Calculated properties

PET-OMat-S (machine-learned potential) gives tetragonal NpSbS (P4/nmm) a bulk elastic modulus of 64 GPa. PET-OMat-S (machine-learned potential) predicts that Y2Co4Si3P (P4mm) has a bulk elastic modulus of 146 GPa. PET-OMat-S (machine-learned potential) predicts that tetragonal Ti2TaAl (P4/mmm) has a bulk elastic modulus of 120 GPa. LDA predicts that KHF2 (R-3m) has a bulk elastic modulus of 34 GPa. In experiments on KHF2 (I4/mcm), the bulk modulus is 25.1 GPa (powder). PET-OMat-S (machine-learned potential) predicts that tetragonal RuCuAl3 (I4mm) has a bulk elastic modulus of 142 GPa. SG4 gives orthorhombic GaAlAsSb (Pmc21) a bulk elastic modulus of 61 GPa. PBEsol predicts that Föppl-structure LiO (started as P63/mmc) has a bulk elastic modulus of 79 GPa. As measured, it has a bulk modulus of 94.77 GPa (powder, synchrotron XRD in a diamond anvil cell to 57 GPa). PBEsol predicts that monoclinic Li2MgSiS2Te2 (C2) has a bulk elastic modulus of 37 GPa. PET-OMat-S (machine-learned potential) predicts that tetragonal Mo4Nb (I4/m) has a bulk elastic modulus of 234 GPa. PET-OMat-S (machine-learned potential) predicts that triclinic Cu4ZnPb (P-1) has a bulk elastic modulus of 73 GPa. PBEsol predicts that rhombohedral CaZn2Ga (R-3m) has a bulk elastic modulus of 50 GPa. EAM (force field) gives tetragonal Ti3Pd5 (P4/mmm) (remark: doubtful: it relaxed to a cell whose proportions differ from the given one's by over 8%) a bulk elastic modulus of 151 GPa. r2SCAN predicts that hexagonal Pt5Au (P-62m) (on the lattice of Pt5Cu) has a bulk elastic modulus of 329 GPa. MACE-MPA-0 (machine-learned potential) gives monoclinic FeNi5 (C2/m) a bulk elastic modulus of 199 GPa. PET-OMat-S (machine-learned potential) predicts that tetragonal Mn3Al4 (I4/mmm) has a bulk elastic modulus of 136 GPa. MACE-MPA-0 (machine-learned potential) predicts that tetragonal VMo5Sn2 (P-4m2) has a bulk elastic modulus of 233 GPa. SevenNet-l3i5+D3(BJ) (machine-learned potential) predicts that rhombohedral AcCuF6 (R-3m) (remark: not the ground state) has a bulk elastic modulus of 111 GPa. MACE-MPA-0 (machine-learned potential) predicts that monoclinic Fe2NiPdTe8 (C2/m) has a bulk elastic modulus of 37 GPa. SevenNet-0 (machine-learned potential) gives orthorhombic CuPdAgIn (Pmm2) a bulk elastic modulus of 107 GPa. MACE-MPA-0 (machine-learned potential) gives rhombohedral Cd3Hg2SSe4 (R3m) a bulk elastic modulus of 40 GPa. PBEsol predicts that orthorhombic RhNi3 (Pmmn) has a bulk elastic modulus of 238 GPa. SevenNet-l3i5 (machine-learned potential) gives monoclinic Mg2Rh2Ga3 (C2/m) (remark: doubtful: it relaxed to a cell whose proportions differ from the given one's by over 8%) a bulk elastic modulus of 93 GPa. r2SCAN predicts that monoclinic Au2Al2SeS3 (C2) has a bulk elastic modulus of 35 GPa. HSE06 predicts that cubic KOsO3 has a bulk elastic modulus of 228 GPa.